{"compound": "rhombohedral Lu2(CN2)3", "space_group": "R32", "method": "r2SCAN+D3", "formation energy [eV/atom]": -0.89}
{"compound": "tetragonal Hf3WCo2", "space_group": "P4/mmm", "method": "r2SCAN", "formation energy [eV/atom]": -0.19}
{"compound": "orthorhombic RbNaSnSe2", "space_group": "Pnma", "method": "r2SCAN+rVV10", "formation energy [eV/atom]": -1.03}
{"compound": "trigonal Mn3Ni3SbAs2", "space_group": "P3m1", "method": "r2SCAN", "formation energy [eV/atom]": -0.39}
{"compound": "triclinic CaGe2O5", "method": "PBE", "formation energy [eV/atom]": -2.05}
{"compound": "orthorhombic KCuS", "space_group": "Pnma", "method": "r2SCAN+rVV10", "formation energy [eV/atom]": -0.83}
{"compound": "monoclinic LiH4BO4", "space_group": "P2", "experiment": "LiH4BO4 (Pbca): formation enthalpy = -1627.5 kJ/mol, or -1.6867 eV/atom", "method": "r2SCAN+rVV10", "formation energy [eV/atom]": -1.66}
{"compound": "orthorhombic ordered Zr0.5Ti1.5Mo", "space_group": "Cmmm", "method": "r2SCAN", "formation energy [eV/atom]": 0.01}
{"compound": "K2AgBS3", "space_group": "C2/c", "method": "r2SCAN+rVV10", "formation energy [eV/atom]": -0.88}
{"compound": "orthorhombic WCoB", "space_group": "Pnma", "method": "r2SCAN", "formation energy [eV/atom]": -0.37}
{"compound": "RbBi2IF6", "space_group": "P-3m1", "method": "r2SCAN+rVV10", "formation energy [eV/atom]": -2.45}
{"compound": "monoclinic CrS", "experiment": "formation enthalpy = -155.6 kJ/mol (monoclinic, 298 K)", "method": "r2SCAN", "formation energy [eV/atom]": -0.88}
{"compound": "Ti3CoB2", "space_group": "Amm2", "method": "r2SCAN", "formation energy [eV/atom]": -0.69}
{"compound": "monoclinic LiTaS3", "space_group": "C2/m", "method": "r2SCAN", "formation energy [eV/atom]": -1.17}
{"compound": "tetragonal GdRe2Si2", "space_group": "I4/mmm", "method": "r2SCAN", "formation energy [eV/atom]": -0.48}
{"compound": "triclinic Ac2CoMnO6", "space_group": "P-1", "method": "r2SCAN+U", "formation energy [eV/atom]": -2.85}
{"compound": "tetragonal ThMnCuGe2", "space_group": "P42/mmc", "method": "r2SCAN", "formation energy [eV/atom]": -0.55}
{"compound": "Sr2Ir2CuSi3", "space_group": "Amm2", "method": "r2SCAN", "formation energy [eV/atom]": -0.72}
{"compound": "rhombohedral LaYGeBr2", "space_group": "R3m", "method": "r2SCAN", "formation energy [eV/atom]": -1.71}
{"compound": "orthorhombic LaIBr2", "space_group": "Cmcm", "method": "r2SCAN+rVV10", "formation energy [eV/atom]": -2.11}
{"compound": "Fe2Ga5Ge", "space_group": "Pnnm", "method": "r2SCAN", "formation energy [eV/atom]": -0.04}
{"compound": "tetragonal CsVOF3", "space_group": "P4mm", "method": "r2SCAN+rVV10", "formation energy [eV/atom]": -3.10}
{"compound": "monoclinic Fe3CoB8", "space_group": "Pm", "method": "r2SCAN", "formation energy [eV/atom]": -0.10}
{"compound": "tetragonal Cs2V2HF5", "space_group": "P4/mmm", "method": "r2SCAN+U", "formation energy [eV/atom]": -2.54}
{"compound": "B2 PdIn", "experiment": "formation enthalpy = -122.8 kJ/mol (powder, 320 K, liquid-tin solution calorimetry)", "method": "PBE", "formation energy [eV/atom]": -0.49}
{"compound": "hexagonal Zr2WFe3", "space_group": "P63/mmc", "method": "PBE", "formation energy [eV/atom]": -0.21}
{"compound": "triclinic CsGaSn2S6", "space_group": "P1", "method": "r2SCAN+rVV10", "formation energy [eV/atom]": -0.82}
{"compound": "cubic MgPtTe", "space_group": "F-43m", "method": "r2SCAN+rVV10", "formation energy [eV/atom]": -0.70}
{"compound": "rhombohedral Tb2Rh3Si", "space_group": "R-3m", "method": "r2SCAN", "formation energy [eV/atom]": -1.03}
{"compound": "tetragonal Cs5GdS4", "space_group": "P-42c", "method": "PBE", "formation energy [eV/atom]": -1.30}
{"compound": "monoclinic K3TaMn2P4", "space_group": "Cm", "method": "r2SCAN+rVV10", "formation energy [eV/atom]": -0.60}
{"compound": "orthorhombic RbMn4AsTe3", "space_group": "Amm2", "method": "r2SCAN+rVV10", "formation energy [eV/atom]": -0.66}